Computed values

crystal; space group; case; theory; remark; result; experiment
SnZnSSe; -; two-dimensional crystal, uniaxially strained in-plane by -2%, normal to a shortest lattice vector; DFT-PBEsol; -; "unit-cell edge length a 3.947 Å; unit-cell parameter b 4.500 Å; mean nearest-neighbour distance 2.404 Å; vertical distance between the top and bottom atoms 2.624 Å; distance from sulfur to the closest atom in its first coordination shell 2.281 Å; d_max from S to its first coordination shell 2.281 Å"; -
CuPdCo₄Pt₂; P2/m; -; MACE-MPA-0 (machine-learned potential); -; bulk modulus B 198 GPa; -
zinc-blende aluminum nitride; -; -; DFT-PBEsol; -; bulk modulus B 199 GPa; AlN (P63mc): bulk modulus 201 GPa
Sr₂MnVO₆; P4/mmm; constrained to the Ca₂MnVO₆ lattice; DFT-PBE; -; calculated energy gap 0.0 eV; -
Li₆Mn₂CoO₆; C2/c; -; PBE+U; -; "unit-cell edge length a 11.77 Å; unit-cell parameter b 10.51 Å; unit-cell parameter c 5.419 Å; β (conventional cell) 114.1 deg"; -
PdNi₆Cu₂Sn₃; P3̄m1; biaxial ε∥ = -1.5%, (0001) plane; r²SCAN+rVV10; -; "electronic DOS in a window of about ±0.4 eV centered on the Fermi energy 0.519 states/eV per atom; energy relative to the unstrained structure 6.602 meV per atom; direction-averaged in-plane stress σip (positive for tension) -5.564 GPa"; -
Pb₆OSe₅; C2/m; -; DFT-PBE; -; heat of formation -0.6 eV/atom; -
ZrNiSi₄; R3̄m; -; MACE-MPA-0 (machine-learned potential); -; stiffness matrix element C44 77.88 GPa; -
α-quartz SiO2; P3221; +3.6% biaxial strain in the (0001) plane; HSE06@PBE; -; calculated energy gap 7.5 eV; unstrained SiO2 (P3121): band gap 8.6 eV (XPS valence edge plus core-level electron energy loss onset)
B₄P₂AsSb; Pmm2; -1% strain applied along the [001] axis; GFN1-xTB (tight binding); -; lowest zone-center optical phonon frequency (negative if imaginary) 115.9 cm^-1; -
FeMnO3; R-3; -; DFT-PBE; -; magnetization M 0.2 μB per atom; -
titanium orthosilicate; F222; -; DFT-PBEsol; -; "G_Hill 23.26 GPa; Young's modulus E in the Hill approximation 63.71 GPa; Poisson's ratio from the Hill-averaged bulk and shear moduli 0.369; polycrystalline longitudinal elastic wave velocity vl 6.952 km s⁻¹; isotropic aggregate VS 3.164 km s⁻¹"; -
MgZn₅O₆; P3m1; -1% strain applied along the [11̄00] axis; DFT-r2SCAN; -; strain averaged over the two transverse directions 0.376 %; -
B3Al4NAs6; R3m; -; r²SCAN+rVV10; doubtful: it includes the strain energy of another functional's geometry; heat of formation -0.2 eV/atom; -
W4S7Se; Cm; -; PBE+D3(BJ); -; average volume per atom 18 Å3/atom; -
Ge₄SnC₃; P3m1; +1.5% (0001) biaxial strain, out-of-plane dimension fixed; rev-vdW-DF2; -; calculated energy gap 0.0 eV; -